DFT results

formula; symmetry; method; calculated band gap [eV]; experiment
CaSn3Te4; R3m; HSE06 hybrid DFT; 0.4; -
Li2Be2S3; R-3m; HSE06+D3; 3.8; -
Na2Pd3PtSe6; P-3m1; HSE06 hybrid DFT; 1.4; -
BaWS4; I4_1/a; HSE06 hybrid DFT; 2.3; -
YSc2Al9; P4/mmm; r2SCAN meta-GGA; 0.0; -
K5Na2LiSi8; P212121; r2SCAN meta-GGA; 2.0; -
hexagonal perovskite Ba5Nb4O15; -; HSE06 hybrid DFT; 4.2; band gap 3.59 eV (powder, UV-vis diffuse reflectance)
CdIn; I4_1md; r2SCAN meta-GGA; 0.0; -
Mg4Cu3AgSb4; I-4c2; HSE06 hybrid DFT; 0.5; -
LiCuS; R-3m; HSE06 hybrid DFT; 2.5; LiCuS (phase not stated): optical gap 2.5 eV (forbidden direct transition assumed, sputtered film, optical transmission and reflection)
K2MgS2; Ibam; HSE06 hybrid DFT; 3.9; -
HfSnO4; Cmmm; r2SCAN meta-GGA; 3.0; -